Simulation summary

formula, space group, case, lab value, method, remark, result
zinc-blende HgSe, F-43m, +1.5% biaxial strain in the (001) plane, unstrained HgSe (F-43m): highest zone-centre phonon = 132 cm⁻¹ (far-infrared reflectivity), DFT (PBE), without LO-TO splitting, top optical phonon 114 cm-1
CdSe, Fm-3m, +3.6% uniaxial strain along [111], unstrained CdSe (P63mc): zone-centre TO phonon = 20.6 meV (300 K), DFT (PBEsol), without LO-TO splitting, top optical phonon 105 cm-1
NaHS, P2_1/m, -, -, PET-MAD-S 1.6+D3(BJ) (machine-learned potential), without LO-TO splitting, top optical phonon 2620 cm-1
FeCoSi4 (iron cobalt silicide), Fd-3m, -, -, MACE-MPA-0 (machine-learned potential), -, energy of formation -0.39 eV/atom
TiV2, Fd-3m, +1.5% uniaxial strain along [111], -, MS2, -, density of states within about 0.2 eV of the Fermi level 2.642 states/eV per atom
Zr3Ti4N7 (zirconium titanium nitride), Immm, -1% biaxial strain in the (100) plane, -, DFT (r2SCAN), -, density of states within about 0.4 eV of the Fermi level 0.378 states/eV per atom
CrP, P63/mmc, on the lattice of CrAs, -, DFT (r2SCAN), -, net moment 1.51 μB/atom
AlB3As4, P-43m, -, -, DFT (PBEsol), -, lattice constant a 5.026 Å; density 4.696 g/cm³; mean distance to the nearest neighbour 2.156 Å; shortest distance from Al to its first shell of neighbours 2.323 Å; longest distance from Al to its first shell of neighbours 2.323 Å